With r2SCAN's bands fitted to HSE06's (with spin-orbit coupling), we obtain for Au₆Sn₇Si₃P₁₂ [C2] an E_CBM − E_VBM of the bands used (HSE06+SOC) of 0.40 eV.
Calculations on Mg2Zn2Si3As6S [P1] with r2SCANh yield a net magnetic moment μ of 0.00 Bohr magnetons per atom.
Calculations on RaCu₂SnTe₄ [P3₁21] with r2SCAN+rVV10 yield an average volume per atom of 32.6 A^3/atom.
With r2SCAN, from the optical spectrum, we obtain for K₈TaMo₇O₂₄ [Pm3̄m] an intraband plasma energy ħω_p of 4.55 eV.
With strained cells' levels (r2SCAN, without spin-orbit coupling), we obtain for Cu₂MgGeTe₄ [I4̄2m] (temperature: 600, bands: hse06, carriers: electrons, doping: 19) a CBM deformation potential E_def of 3.4 eV.
With r2SCAN meta-GGA, we obtain for CsRb₂Ta₃O₆(BO₃)₂ [Amm2] a bulk modulus K of 162 GPa.
Calculations on Mg3NbN3F [Pmmm] with r2SCAN, from the optical spectrum yield an intraband plasma energy ħω_p of 2.42 eV.
Calculations on HfSiOTe₃ [Cmmm] with r2SCAN meta-GGA yield an enthalpy of formation of -1.11 eV atom⁻¹.
With r2SCAN meta-GGA, we obtain for LiAg6Au [P4/mmm] a crystallographic density D_x of 10.46 g/cm3, an E_hull (compound itself excluded from the hull) of 17 meV per atom, a cohesion energy of 2.89 eV atom⁻¹ and a density of states at the Fermi level of 0.28 per eV per atom.
Calculations on Ga3GeSbAs2 [Imm2] with r2SCAN+rVV10 yield a shear modulus of 44 GPa and a Young modulus of 107 GPa.
With r2SCAN+U, we obtain for Rb₄Cu₂HgO₄ [Pmna] a shear modulus of 9 GPa and a Young modulus of 25 GPa.
With HSE06 hybrid DFT, we obtain for h-MgO [P6₃/mmc] a calculated bandgap of 5.05 eV. Experimentally, MgO (Fm-3m) has a band gap of 7.77 eV (reflectance).
With DFT (PBEsol), we obtain for the (211) surface of Zr₃Cu₂AlN [Fd3̄m] a γ_surf of 2.13 J m⁻².
Calculations on PdO₂ [Pbcn] (wavelength: 248) with HSE06 hybrid DFT yield a n(248 nm, HSE06) of 2.78 and a birefringence at 248 nm from the HSE06 band structure of 0.309.
Calculations on Ti2GaB2 [P-6m2] with r2SCAN meta-GGA yield an average volume per atom of 11.8 A^3/atom.
Calculations on delafossite CuTaN₂ with r2SCAN meta-GGA yield a high-frequency dielectric constant ε_∞ (r2SCAN) of 13.37.
With r2SCAN meta-GGA, we obtain for the (103) surface of Mg₃Rh₄Al [I4₁/amd] a γ_surf of 1.97 J m⁻².
Calculations on α-V₃S with r2SCAN with the coupling to phonons yield a r2SCAN electronic specific heat coefficient γ, including any spin-orbit correction of 11.86 mJ/(mol K²).
Calculations on Rh₃Zn₂Al [P4/mmm] with r2SCAN meta-GGA yield a bulk modulus K of 203 GPa.
Calculations on ZnBeSi₂N₄ [I4̄] with r2SCANh yield an average volume per atom of 9.2 A^3/atom.
Calculations on YOs₂Ge₂ [I4/mmm] with Meep, on r2SCAN yield a dense L/S contrast of the mask of 97.5 % and a best focus (BF) difference between two pitches on the photomask of 5.2 nm.
Calculations on CdSb₂Te₄ [R3̄m] with r2SCAN+rVV10 yield an average volume per atom of 31.4 A^3/atom.
With r2SCAN meta-GGA, we obtain for Ti₆Si₂C [P6̄2m] a net magnetic moment μ of 0.00 Bohr magnetons per atom.
Calculations on ZnGe₂F₆ [P3̄] with HSE06, on the structure from r2SCAN, of the electrons alone, at long wavelengths yield a birefringence at the HSE06 level of 0.006 and a refractive index from the HSE06 hybrid functional of 1.551.
Calculations on the (120) surface of KBaCu₂Sb₂ [Pnnm] with r2SCAN+rVV10 yield a WF of 3.06 eV.
Calculations on orthorhombic PrScO₃ with r2SCAN, quasi-harmonic to first order yield a r2SCAN-calculated average linear thermal expansivity at T = 300 K of 7.4 ppm/K, a mean α_L (r²SCAN, 300–1000 K) of 8.7 ppm/K, a r2SCAN Grüneisen parameter γ at 300 K of 1.48, a thermal pressure coefficient αK_T at 300 K calculated with r²SCAN of 3.72 MPa/K, an α_a (300 K, r2SCAN) of 4.0 ppm/K and a r2SCAN b-axis CTE at 300 K of 8.5 ppm/K.
With r2SCAN+rVV10, we obtain for RbKTe₂ [P6̄2m] an enthalpy of formation of -0.99 eV atom⁻¹.
Calculations on Fe₂Pd₃ [Cmcm] with r2SCAN meta-GGA yield a mean interband contribution to Im ε between 800 and 2500 nm of 29.3, a volume-normalized absorption cross-section of a small spherical particle in water, averaged over λ = 700–1350 nm of 5.4 μm² per μm³ and a volume-normalized absorption cross-section of a small spherical particle in water, averaged over λ = 400–700 nm of 12.9 μm² per μm³.
Calculations on YScTe₂Se₂ [P1̄] (temperature: 300) with Boltzmann equation in r2SCAN yield a Tr(κ_L)/3 at 300 K from DFT (r2SCAN) and the Boltzmann transport equation of 1.30 W/(m K), a 300 K lattice thermal conductivity (LTC) in the lowest-κ direction from r2SCAN Boltzmann transport calculations of 0.91 W/(m K), a κ_L,max/κ_L,min at 300 K (r2SCAN, BTE) of 1.72, an average phonon broadening relative to mode frequency at 300 K from the BTE with the r2SCAN functional of 3.09 % and an off-diagonal fraction κ_OD/κ_L at 300 K (BTE, r2SCAN) of 13.84 %.
Calculations on Ag₄Cd₃Zn [P4/mmm] with r2SCAN meta-GGA yield a crystallographic density D_x of 9.67 g/cm3, an E_hull (compound itself excluded from the hull) of 7 meV per atom, a cohesion energy of 2.08 eV atom⁻¹ and a density of states at the Fermi level of 0.25 per eV per atom.
With r2SCAN's bands fitted to HSE06's (with spin-orbit coupling), we obtain for MoTe₂ [P6₃/mmc] an E_CBM − E_VBM of the bands used (HSE06+SOC) of 0.86 eV.
With r2SCAN+rVV10, we obtain for the (201̄) surface of Mo₃Sb₂Te₃ [C2/m] an ionization potential of 4.65 eV.